Computed values

Crystal	Symmetry	Case	Method	Computed VBM–CBM gap [eV]	observed
rhombohedral AlLaO3	-	-3% biaxial strain in the (0001) plane	r2SCAN+D3(BJ)-ATM	4.02	unstrained AlLaO3 (perovskite, R-3c): band gap = 5.6 eV
Sn5Ge4Si3	P3m1	-	rev-vdW-DF2	0.00	-
Ba4H4SeTe	#65	-	HSE06 hybrid DFT	2.71	-
InSe2Y	#160	-	mTASK	1.74	-
GeHgRb2Se4	#121	-1% biaxial strain in the (100) plane	TASK	2.38	-
BaCa3La2	#123	-	HSE12s	0.00	-
TaW3	#71	+2% biaxial strain in the (001) plane	HISS	0.00	-
AgBSeS	Cc	-	evGW0@PBEsol	2.47	-
NaLiZnSiSe4	Pc	-	HSE06 hybrid DFT	3.37	-
In2O6SnZn	#146	+1.2% uniaxial strain along [0001]	r2SCAN0	4.07	-
C2Hf3N4V3	#156	-	DFT (PBEsol)	0.00	-
H6OsTh	#166	+3% biaxial strain in the (10-10) plane, other dimensions held	HSE06 hybrid DFT	3.11	-
Bi3La3SeTe2Y3	#8	at 4 GPa	DFT-LDA	0.00	-
CdIn4P4Se	#160	+3.6% shear strain between [1-100] and [11-20]	DFT (PBEsol)	0.30	-
Pb2Ge2STe3	R3m	+3.6% biaxial strain in the (0001) plane, other dimensions held	DFT-LDA	0.64	-
β-BeO	-	+2% uniaxial strain along [110]	DFT (PBEsol)	6.94	unstrained BeO (wurtzite, P63mc): band gap = 10.6 eV
MgTiCuZn	F-43m	+3% biaxial strain in the (110) plane	HSE06 hybrid DFT	0.00	-
B4HfZr	#71	on the lattice of HfTaB4	HSE06 hybrid DFT	0.00	-
Al2CoFe	#225	at 5 GPa	HSE06 hybrid DFT	0.00	-
Cr2NbSi	#40	on the lattice of Ta2NbSi	HSE06 hybrid DFT	0.00	-
Al4NbZr	#216	-	DFT (PBEsol)	0.00	-
Cu2In2SSe2Te	#5	-	HISS+SOC	1.36	-
Ba2LuO6P	#225	-	HSE06 hybrid DFT	6.29	-
Ge4SSeTe2	R3m	-1% biaxial strain in the (0001) plane	HSE06 hybrid DFT	0.43	-